Formula & Symmetry & System & Theory & Remark & Result & measured \\
\hline
MgSiS₃ & Cc, #9 & - & PET-OMAD-S+D3(BJ) (machine-learned potential) & - & V/N 20.8 Å³ per atom & - \\
Pb₃CdTe₂Se₂ & P2₁/m, #11 & 2:2 superlattice & r²SCAN & - & V/N 30.5 Å³ per atom & - \\
Al2SeS & - & sheet, two layers, turned 180°, Se over S & revPBE+D3(BJ) & doubtful & CBM depth below vacuum 4.05 eV & - \\
4H-ZnS & P63mc & - & Stillinger-Weber (force field) & - & V/N 19.7 Å³ per atom & volume = 19.81 Å³/atom (4-layer polytype, diffraction) \\
half-Heusler TiNiSn & - & - & GGA-PBE & - & calculated band-gap energy 0.45 eV & - \\
CrNiAs & Pmm2 & - & MS2 & - & near-Fermi-level density of states (DOS, window half-width ≈ 0.4 eV) 0.621 states/eV per atom; degree of spin polarisation around E_F -15.51 %; highest spin moment of any atom 2.986 Bohr magnetons & CrNiAs (P-62m): ordered moment = 1.25 μB (powder, for Cr, neutron diffraction) \\
WSe₂ & - & isolated sheet, parallel bilayer, Se-on-Se stacking & r2SCAN+rVV10 & - & CBM depth below vacuum 3.72 eV & - \\
Ru₄Zn₂SnGe & P4/mmm, #123 & 1:1 superlattice & BLYP & - & V/N 15.3 Å³ per atom & - \\
ZrCl₄ & P2/c, #13 & - & vdW-DF-cx & - & V/N 27.2 Å³ per atom & volume = 27.82 Å³/atom (diffraction) \\
CoI₂ & - & isolated sheet & HSE & - & calculated band-gap energy 0.00 eV & - \\
BaSrMoWO6 & P4mm & 1 + 1 superlattice & GGA-PBEsol & - & density 7.811 g/cc; nearest-neighbor distance averaged over all atoms 2.145 Å; unit-cell parameter a 3.997 Å; cell parameter along the c axis 7.995 Å; mean Mo–neighbor distance (6 nearest neighbors) 2.007 Å; mean W–neighbor distance (6 nearest neighbors) 1.990 Å & - \\
TiPdPtNiSi4 & Pm & 2 + 2 superlattice & WC & doubtful: the average over energy may be far from the value at the Fermi level itself, and can even change the other way & near-Fermi-level density of states (DOS, window half-width ≈ 0.4 eV) 0.561 states/eV per atom & - \\
SnSb₂Se₂Te₂ & - & isolated sheet, parallel bilayer, Te-on-Te stacking & HSE06@PBE & doubtful: the gap is so narrow that the bands may be crossed or inverted & calculated band-gap energy 0.13 eV & - \\
InGa2AlAs2P2 & Pm & 2 + 2 superlattice & GGA-PBEsol & - & V/N 22.7 Å³ per atom & - \\
Mg2SeS & P4/nmm & 4 + 4 superlattice & PBE0@PBE & - & calculated band-gap energy 3.74 eV & - \\
PbSiGe2 & P3m1 & - & GGA-PBE & doubtful: it includes the strain energy of another functional's geometry & ΔH_f 0.27 eV/atom & - \\
CuI & - & isolated sheet, bilayer, one layer rotated by 180°, I directly above I & HSE03 & - & calculated band-gap energy 2.88 eV & - \\
Zr₂CN & P3̄m1, #164 & 3:3 superlattice & PET-OMAD-S (machine-learned potential) & - & V/N 12.2 Å³ per atom & - \\
MoTaSe₂S₂ & P6̄m2, #187 & 2:2 superlattice & PBE+D3(BJ) & - & V/N 19.2 Å³ per atom & - \\
In₂AlGaSSe₃ & P3m1, #156 & 1:1 superlattice & PET-OMat-S+D3(BJ) (machine-learned potential) & - & modulus of rigidity (Hill average) 17.67 GPa; modulus of elasticity (Hill average) 44.85 GPa; elastic stiffness constant C11 79.46 GPa; elastic stiffness constant C12 27.92 GPa; elastic stiffness constant C13 13.31 GPa; elastic stiffness constant C33 42.51 GPa & - \\
BiSbTe3 & - & sheet, two layers, parallel, Te over Te & PBE+D3(BJ) & - & unit-cell parameter a 4.289 Å; nearest-neighbor distance averaged over all atoms 3.052 Å; z_max − z_min of the atomic positions 18.72 Å; centre-to-centre interlayer spacing 11.22 Å & - \\
TiVCN & P4/mmm & - & SCAN & doubtful: it includes the strain energy of another functional's geometry & ΔH_f -1.15 eV/atom & - \\
MoWGe₂Si₂ & Amm2, #38 & 1:1 superlattice & PET-OMat-S (machine-learned potential) & - & ΔH_f -0.19 eV/atom & - \\
AlGa₂P₃ & P3m1, #156 & - & MACE-MPA-0 (machine-learned potential) & - & ΔH_f -0.50 eV/atom & - \\
PdIrCo₄Pt₂ & P2/c, #13 & 2:2 superlattice & GGA-PBEsol & - & near-Fermi-level density of states (DOS, window half-width ≈ 0.4 eV) 1.169 states/eV per atom; degree of spin polarisation around E_F -49.77 %; highest spin moment of any atom 1.864 Bohr magnetons & - \\
NiCoSi & Pnma, #62 & - & WC & - & near-Fermi-level density of states (DOS, window half-width ≈ 0.4 eV) 0.703 states/eV per atom & - \\
Sc₂In₂AlGaN₆ & Pmm2, #25 & 2:2 superlattice & PET-MAD-S 1.6+D3(BJ) (machine-learned potential) & - & ΔH_f -0.99 eV/atom & - \\
GeBi2Te4 & - & sheet, two layers, turned 180°, Te over a deeper Te & rev-vdW-DF2 & - & interlayer binding energy of the bilayer 0.298 J m⁻² & - \\
WSeTe & - & isolated sheet, 2L, θ = 180°, Te-over-hollow registry & optB86b-vdW & doubtful & CBM depth below vacuum 4.55 eV & - \\
Mn3Fe3SnGe & P3m1 & 2 + 2 superlattice & DFT-LDA & - & near-Fermi-level density of states (DOS, window half-width ≈ 0.4 eV) 1.034 states/eV per atom; degree of spin polarisation around E_F 8.86 %; highest spin moment of any atom 1.814 Bohr magnetons & - \\
Pt₂GeSi & Pmc2₁, #26 & - & rSCAN & doubtful: it includes the strain energy of another functional's geometry & ΔH_f -0.54 eV/atom & - \\
GaSe & - & sheet, two layers, turned 180°, Se over a hollow & PBE+D3(BJ) & - & CBM depth below vacuum 3.96 eV & - \\